First-principles data

Nb$_{3}$Ni$_{4}$Sb$_{4}$ (space group P$\bar{4}$3m, cubic) by DFT (PBE) -> average volume per atom 19 Å³/atom
Lu$_{2}$Ni$_{6}$Zn$_{11}$ (space group R$\bar{3}$m, rhombohedral), no spin by DFT (r2SCAN) -> average volume per atom 14 Å³/atom
Cs$_{2}$SbBr$_{6}$Cl (space group Fm$\bar{3}$m, cubic) by HSEsol -> average volume per atom 36 Å³/atom
RbPO$_{3}$ (space group Cmc2$_{1}$, orthorhombic) by hybrid DFT (HSE06) -> average volume per atom 18 Å³/atom [experiment: RbPO3 (P21/c): volume 16.50 Å³/atom (diffraction)]
LaPdAuInBi (space group P4/nmm, tetragonal) by DFT (PBE) -> average volume per atom 25 Å³/atom
NaAlSi2O6 (space group P-4) by DFT (r2SCAN) -> average volume per atom 14 Å³/atom [experiment: NaAlSi2O6 (C2/c): volume 10.03 Å³/atom (diffraction)]
FeOCl-type TiNBr by r2SCAN+D3 -> average volume per atom 18 Å³/atom [experiment: volume 18.26 Å³/atom (diffraction)]
RbTiCl$_{4}$ (space group Cmcm, orthorhombic) by r2SCAN+U+rVV10 -> average volume per atom 28 Å³/atom
KTiAs (space group P4/nmm, tetragonal) by DFT (r2SCAN) -> average volume per atom 33 Å³/atom
Sc$_{3}$B$_{5}$C (space group Cmcm, orthorhombic) by DFT (r2SCAN) -> average volume per atom 10 Å³/atom
SrMgAl (space group P$\bar{6}$2m, hexagonal) by DFT (r2SCAN) -> average volume per atom 29 Å³/atom
K$_{4}$Ni$_{3}$F$_{12}$ (space group P4/mmm, tetragonal) by r2SCAN+U -> average volume per atom 13 Å³/atom
Mo$_{2}$ZnN (space group P$\bar{3}$m1, trigonal) by DFT (r2SCAN) -> average volume per atom 13 Å³/atom
Li$_{2}$CrMoF$_{8}$ (space group Cmmm, orthorhombic) by DFT (PBE) -> average volume per atom 12 Å³/atom
ScVNiAl (space group F$\bar{4}$3m, cubic) by DFT (r2SCAN) -> average volume per atom 15 Å³/atom
Cu3Au-type Mg$_{3}$In by DFT (r2SCAN) -> average volume per atom 22 Å³/atom
KMgVO4 (space group I-4) by DFT (r2SCAN) -> average volume per atom 17 Å³/atom
BiMnTeO$_{6}$ (space group C2, monoclinic) by r2SCAN+U -> average volume per atom 13 Å³/atom
Rb2NiAs2 (space group Pnma) by DFT (r2SCAN) -> average volume per atom 30 Å³/atom
Ti2PtCu (space group I4/mmm) by DFT (r2SCAN) -> average volume per atom 15 Å³/atom
UIr$_{2}$Be$_{2}$ (space group I4/mmm, tetragonal) by DFT (r2SCAN) -> average volume per atom 15 Å³/atom
LiCuF$_{4}$ (space group P2$_{1}$2$_{1}$2, orthorhombic) by DFT (r2SCAN) -> average volume per atom 10 Å³/atom
K$_{2}$Be$_{5}$C$_{3}$N$_{8}$ (space group Pmm2, orthorhombic) by r2SCAN+rVV10 -> average volume per atom 14 Å³/atom
KAlGe (space group P4/nmm, tetragonal) by DFT (r2SCAN) -> average volume per atom 25 Å³/atom